At the LDA level, Ti2CoGa (F-43m) shows a density of states within about 0.2 eV of the Fermi energy of 1.159 states/eV per atom, a mean carrier speed at the Fermi energy of 1.403 10⁵ m/s, a spin polarization near EF of 72.34 % and a maximum local spin moment of 0.939 μB.
Experimentally, Ga2Te5 (I4/m) has a smallest direct gap of 1.36 eV (film, optical absorption corrected for scattering). According to DD-PBE0, Ga2Te5 (I4/m) (+2.4% biaxial strain in the (001) plane, other dimensions held) has a calculated minimum direct band gap of 1.617 eV.
At the HSE06 level, ZnAgGaSe2S (P1, no. 1) shows a calculated energy band gap of 1.43 eV.
According to mBEEF, La2ScAg3 (P4/mmm) (on the lattice of Ca2ScAg3) has a density of states within about 0.2 eV of the Fermi energy of 0.776 states/eV per atom.
According to vdW-DF-cx, SrCa2F6 (P-31m, no. 162) (remark: doubtful) has a directional harmonic mean hole mass ⟨1/mh*⟩⁻¹ of 3.323 m0.
At the HSE12s level, MgYAu2Hg2 (P-3m1) shows a calculated energy band gap of 0.00 eV.
According to WC, TiWGe2Si2 (F222, no. 22) has a density of states within about 0.4 eV of the Fermi energy of 0.352 states/eV per atom.
According to r2SCAN, vanadium diphosphide (P6/mmm, no. 191) has a calculated energy band gap of 0.00 eV.
At the PBEsol level, ordered PbSe0.8Te0.2 (Immm, no. 71) shows a lattice parameter a of 4.360 angstrom, a lattice parameter b of 6.186 angstrom, a cell parameter along the c axis of 21.81 angstrom, a volumetric mass density of 8.353 g/cm3 and an average nearest-neighbor distance of 3.053 angstrom.
According to PET-OMat-S (machine-learned potential), ScNiCuZn (F-43m, no. 216) has a Hill-averaged shear modulus GH of 27.56 GPa, a Young's modulus (Voigt–Reuss–Hill average) of 76.39 GPa, a C11 of 161.8 GPa, a C12 of 91.97 GPa, a C13 of 80.54 GPa and a C33 of 174.9 GPa.
According to PET-MAD-S 1.6 (machine-learned potential), ordered Cs0.75Na0.25Au (Pm-3m, no. 221) (remark: without LO-TO splitting) has a highest optical phonon frequency at Γ of 77 1/cm.
At the PBEsol level, HfNiSi (P4/nmm) shows a lowest q = 0 optical phonon frequency ν_opt (minus sign if imaginary) of 109.9 1/cm.
According to PBEsol, ordered In0.75Al0.25P0.75Sb0.25 (Pmm2, no. 25) (+2% biaxial strain in the (100) plane) has a volume of 26.8 Å³ per atom.
At the DD-RSH-CAM level, MgCdZn2O4 (Cmmm) (+1.5% shear strain between [010] and [001]) (remark: doubtful: differences from other cells or methods may come from unequal k-meshes, smearings or other settings) shows a calculated energy band gap of 3.50 eV.
Measurements on unstrained NbIr (P4/mmm) find a volume of 15.66 Å³/atom (diffraction). According to HSE06, NbIr (P4/mmm, no. 123) (+0.8% biaxial strain in the (110) plane) has a volume of 15.7 Å³ per atom.
At the vdW-DF2 level, YTi2N3 (P-3m1, no. 164) shows a C33 of 393.1 GPa, a C44 of 141.7 GPa, a Hill-averaged Poisson ratio of 0.230, a polycrystalline P-wave velocity of 8.357 km/s, a polycrystalline transverse sound velocity of 4.951 km/s and a Debye temperature (elastic) of 719.4 K.
At the LDA level, ordered TaW0.5Mo0.5As2 (Amm2, no. 38) shows a density of states within about 0.2 eV of the Fermi energy of 0.426 states/eV per atom.
At the HSEsol level, ZnCd2S3 (Cmc2_1, no. 36) shows a calculated minimum direct band gap of 2.374 eV.
At the LDA level, SrPtWO6 (P312, no. 149) (remark: doubtful: it includes the strain energy of another functional's geometry) shows an E_f of -2.19 eV/atom.
At the PBEsol level, ordered Cs0.4Rb0.6H (C2/m, no. 12) shows a Debye temperature (elastic) of 161.0 K.
According to r2SCAN, GdCuOSe (P4/nmm, no. 129) (+1.5% uniaxial strain along [100]) (remark: without LO-TO splitting) has a highest optical phonon frequency at Γ of 497 1/cm.
At the AM05 level, TiW2CN2 (P3m1) shows a volume of 10.0 Å³ per atom.
At the PET-OMAD-S (machine-learned potential) level, Y2ScRh3Ni3In3 (Imm2) (+0.5% biaxial strain in the (010) plane) shows an E(ε) − E(0) of 0.495 meV/atom and an average in-plane stress (tensile positive) of 0.934 GPa.
According to PET-OMAD-S (machine-learned potential), ordered Mg0.75Hg0.25Te (P-43m, no. 215) has a bulk elastic modulus of 39 GPa.
At the r2SCAN level, Ti3V3C2N4 (P3m1, no. 156) shows a density of states within about 0.4 eV of the Fermi energy of 0.465 states/eV per atom.
According to PET-OMAD-S (machine-learned potential), ordered Sn0.125Si0.875C (F-43m, no. 216) has a Hill-averaged shear modulus GH of 146.3 GPa, a Young's modulus (Voigt–Reuss–Hill average) of 353.0 GPa, a C11 of 334.8 GPa, a C12 of 133.6 GPa, a C44 of 188.0 GPa and a Hill-averaged Poisson ratio of 0.207.
At the LDA level, TiPd (P4/mmm, no. 123) (remark: doubtful: it includes the strain energy of another functional's geometry) shows an E_f of -0.52 eV/atom.
At the HISS+SOC level, Cd4Zn2Se5Te (P3m1, no. 156) (at 0.5 GPa) shows a volume of 27.3 Å³ per atom.
At the BLYP level, ordered In0.4Al0.6P0.8As0.2 (R3m, no. 160) shows a volume of 25.0 Å³ per atom.
At the PET-OMAD-S (machine-learned potential) level, half-Heusler YNiBi shows a bulk elastic modulus of 87 GPa.
According to optB88-vdW, GePb2Te3 (P-3m1, no. 164) (at 2 GPa) has a volume of 31.2 Å³ per atom.
At the HSE06 level, NaCuF2 (R-3m, no. 166) shows an E_f of -2.07 eV/atom.